Computed values

* Ti2CSb in R-3m, (11-20) surface, 8.0 Å film: r2SCAN+rVV10 surface energy per unit area 1.9 J/m^2
* anti-CdCl2-type dicesium oxide, (112̄0) face, 12.4 Å slab: r2SCAN meta-GGA theoretical smallest direct gap 1.159 eV; vs experiment: bulk Cs2O (R-3m): smallest direct gap = 2.2 eV (powder, 4.2 K, optical absorption)
* In₇GaTe₃Se₅ in P3m1, neutral Se vacancy (site 1 of 5), 48-atom supercell, elemental reference states: HSE06+D3(BJ) (remark: doubtful: it includes the strain energy of another functional's geometry) ΔE_f 3.1 eV
* SrCaMg2Ag4 in Pmm2: LAK average DOS within approximately ±0.4 eV of the Fermi level 0.451 states/eV per atom
* LaCu₂BiO₂Se₂ in P4mm, Se-site As (site 2 of 2), on 1 of 8 sublattice sites: r2SCAN meta-GGA (remark: doubtful) total magnetic moment per cell 0.333 μB, max. atomic spin moment m_s 0.040 μB
* Cu₂Al in P3̄m1, (112̄0) face, 8.2 Å slab: PBEsol+D3(BJ) (remark: doubtful) average DOS within approximately ±0.2 eV of the Fermi level 0.393 states/eV per atom
* Li2O in P42/mnm, (001) surface, 4.6 Å film: optB88-vdW theoretical band gap 2.6 eV; vs experiment: bulk Li2O (Fm-3m): band gap = 8.0 eV (single crystal)
* HfTi3Si4 in Pmc21, (010) surface, 10.1 Å film: r2SCAN meta-GGA average nearest-neighbor distance ⟨d_NN⟩ 2.474 Å, film thickness t from the outermost nuclear positions 9.203 Å, minimum nearest-neighbour distance 2.362 Å
* Co₂NiAl in I4̄m2, (100) face, 9.1 Å slab: HSE06 hybrid DFT theoretical band gap 0.0 eV
* Y₆N₅F in C2/m, (010) face, 5.2 Å slab: HSE12s theoretical band gap 0.0 eV
* Mg₅In in Amm2: TM average DOS within approximately ±0.2 eV of the Fermi level 0.399 states/eV per atom
* Co3CuAl2 in P3m1, (11-20) surface, 6.5 Å film: r2SCAN meta-GGA average DOS within approximately ±0.2 eV of the Fermi level 0.540 states/eV per atom, spin polarisation near the Fermi level -30.07 %, max. atomic spin moment m_s 1.905 μB
* TaPtCu₄ in F4̄3m: r2SCAN+rVV10 average DOS within approximately ±0.4 eV of the Fermi level 0.421 states/eV per atom
* tristrontium aluminate in I4/mmm, O-site P (next to 2 Al), on 1 of 24 sublattice sites: r2SCAN+D3(BJ)-ATM ΔE_sub 8.0 eV
* Cu₂MoSe₄ in I4̄2m, ultrathin sheet, 3-layer: rVV10 ionisation energy 5.3 eV
* Ca₄MgAg₃ in P4/mmm, neutral Ag on the Mg site, 32-atom supercell, elemental reference states: r2SCAN+D3(BJ)-ATM ΔE_f -0.7 eV
* Ca₂RuH₆ in Fm3̄m, (111) face, 8.2 Å slab: HSE06 hybrid DFT film thickness t from the outermost nuclear positions 6.143 Å, minimum nearest-neighbour distance 1.708 Å
* BaNi₂SnSb in P4/nmm: HSE12 average DOS within approximately ±0.4 eV of the Fermi level 0.402 states/eV per atom
* Ag2ZnF5 in Cmcm, (001) surface, 15.9 Å film: MS-B86bl average DOS within approximately ±0.2 eV of the Fermi level 0.562 states/eV per atom
* Ti₅Cu in Cmmm: r2SCAN+rVV10 average DOS within approximately ±0.4 eV of the Fermi level 1.353 states/eV per atom
* Ga3AlSeTe5 in Cm: DFT (PBEsol) effective mass of electrons 0.15 m₀
* BaAu₄Bi in F4̄3m, Ba-site Sr, 25% Sr doping: DFT (PBEsol) average DOS within approximately ±0.4 eV of the Fermi level 0.320 states/eV per atom
* Au₂AgCuIn in R3m, (112̄0) face, 7.4 Å slab: PET-MAD-S 1.6 (machine-learned potential) surface energy per unit area 0.8 J/m^2
* PtAl₄Si in R3̄m, neutral Pt vacancy, cell size N_atoms = 24: DFT (PBEsol) average DOS within approximately ±0.4 eV of the Fermi level 0.343 states/eV per atom